triclinic Zr13Ti2 (P-1) by DFT-r2SCAN → compression modulus 99 GPa
orthorhombic Ba2RhPtIn4 (Amm2) by DFT-r2SCAN → compression modulus 48 GPa
triclinic NiMn2Fe3(PO4)6 (P1) by r2SCAN+U → compression modulus 115 GPa
B1 lutetium monotelluride by r2SCAN+rVV10 → compression modulus 75 GPa
Sr2MnN2 (C2/m) by DFT-r2SCAN → compression modulus 66 GPa
cubic LiAu3 (Pm-3m) by DFT-r2SCAN → compression modulus 114 GPa
RhSeF (C2/m) by r2SCAN+rVV10 → compression modulus 49 GPa
Tm6Co2Ga (Immm) by DFT-r2SCAN → compression modulus 63 GPa
orthorhombic MgPdPtCu (Pmmm) by DFT-r2SCAN → compression modulus 153 GPa
monoclinic PtRhSe4 (P2/m) by r2SCAN+rVV10 → compression modulus 68 GPa
orthorhombic Gd3Co3Ga (Cmcm) by DFT-r2SCAN → compression modulus 75 GPa
cubic copper oxyselenite by DFT-r2SCAN → compression modulus 67 GPa; vs measured: bulk modulus = 74.8 GPa (cubic, quoted from earlier high-pressure experiment)
orthorhombic magnesium selenide (Pmmn) by r2SCAN+rVV10 → compression modulus 32 GPa; vs measured: MgSe (Fm-3m): bulk modulus = 62.8 GPa (powder, energy-dispersive X-ray diffraction under pressure)
Y2NiSn2 (C2/m) by DFT-r2SCAN → compression modulus 84 GPa
tetragonal Rh4Zn3Ga (I4/mmm) by DFT-r2SCAN → compression modulus 202 GPa
orthorhombic Fe10OF19 (Amm2) by r2SCAN+U → compression modulus 113 GPa